DFT results

r²SCAN predicts that orthorhombic NiLi2O2 has a density of 3.77 g/cm3, an E_hull (compound itself excluded from the hull) of -27 meV per atom and a cohesive energy (E_coh) of 4.38 eV atom⁻¹. RPBE gives a (100)-oriented surface of ZnSr3O (Pm-3m) a DFT (RPBE) adsorption energy for N* of -0.76 eV. r²SCAN predicts that rocksalt NbO (Fm-3m) has a site magnetic moment (max.) of 0.78 μ_B, a saturation magnetization of 0.00 T, an abs((N_↑ − N_↓)/(N_↑ + N_↓)) at E_F of 0.00 % and an E(lowest non-FM order) − E(FM) of -47.6 meV per magnetic atom. r²SCAN gives Ga3Gd (P6_3/mmc) an atomic volume of 19 Å3/atom. HSEsol predicts that Rb8Na15AgSb8Se32 (I-4) has a calculated band gap in the presence of spin-orbit coupling of 2.20 eV, a density of 3.87 g/cm3 and an E_hull (compound itself excluded from the hull) of 1 meV per atom. the study of a defect (r2SCAN, against HSE06's band edges) gives a Zn interstitial (Zn_i) in post-perovskite MgGeO3 (Cmcm) a ΔE_f of the defect at midgap under optimal growth conditions for its formation of 3.95 eV and a formation energy of the interstitial with the Fermi level at midgap, referenced to the pure element of 3.17 eV. r²SCAN gives CsCeS2 (R-3m) an atomic volume of 32 Å3/atom. r²SCAN predicts that HgPt7Ca2P3 (I-4m2) has a ΔE_f of -0.8 eV atom⁻¹. r²SCAN gives Bi4P3Te (Pm) a calculated band gap of 0.0 eV. the study of a defect (r2SCAN+rVV10, against HSE06's band edges) predicts that a Cl interstitial (Cl_i) in 2H-InAs has a ΔE_f of the defect at midgap under optimal growth conditions for its formation of 2.08 eV and a formation energy of the interstitial with the Fermi level at midgap, referenced to the pure element of 0.37 eV. HSE06 predicts that BaLa2ZnO5 (I4/mcm) has an atomic volume of 15 Å3/atom. Experimentally, it has a volume of 15.38 Å³/atom (diffraction). PBEsol gives the (130) surface of CaTi2O4 (Cmcm) a work function of 1.6 eV. r²SCAN gives Ti16Hf16BC31 (P4/mmm) (without spin polarization) a ΔE_f of -0.9 eV atom⁻¹. HSE06 predicts that Sm2(CN2)3 (R-3c) (remark: 4f levels left out) has a calculated band gap of 5.0 eV. r²SCAN predicts that InPt7Ca2As3 (I-4m2) has an atomic volume of 18 Å3/atom. r²SCAN predicts that Cd2Ag3Rb (P6/mmm) has a rigidity modulus of 18 GPa and a modulus of elasticity in tension of 48 GPa. DD-r2SCANH with spin-orbit coupling gives Zn3MgO4 (Cm) a calculated band gap of 4.2 eV. In experiments on Zn3MgO4 (alloy, P63mc), the band gap is 3.83 eV (film, optical absorption). r²SCAN predicts that Ta3Zr2Si4 (P2_1/c) has a net magnetic moment μ of 0.0 μB per atom. an optimally tuned hybrid (PBE-based, with a spin-orbit correction) predicts that CsLaZnTe3 (Cmcm) has a calculated lowest direct band gap minus fundamental band gap from the optimally tuned hybrid of 0.06 eV. HSE06 predicts that NpLa2O6 (C2/m) has an atomic volume of 14 Å3/atom. r2SCAN+D4 gives B13AsSe14 (R3) (without spin polarization) a density of 4.59 g/cm3. HSE06 predicts that RhBO3 (R-3c) has a calculated band gap of 3.2 eV. r2SCAN+rVV10 gives LiIn2AsSe2 (I-4m2) a lowest antisite pair formation energy of 0.79 eV. PBEsol gives a (110)-oriented surface of Ti3B2 (P4/mbm) a surface formation energy of 2.9 J m-2.